| Formula | Space group | Theory | Remark | Result | measured |
|---|---|---|---|---|---|
| α-MoO3 | Pnma | rev-vdW-DF2 | - | mean electron mass 0.94 m_e | - |
| Ba₂OsGaO₆ | Fm3̄m | r2SCAN+D3(BJ) | not the ground state; doubtful: it includes the strain energy of another functional's geometry | energy of formation -2.30 eV/atom | - |
| rock-salt HfN | Fm-3m | SCAN | - | volume 11.4 Å³/atom | volume = 11.53 Å³/atom (diffraction) |
| Ag₄PdNiSn₂ | P4̄m2 | PET-OMat-S (machine-learned potential) | doubtful: it relaxed to a cell whose proportions differ from the given one's by over 8% | bulk modulus 89 GPa | - |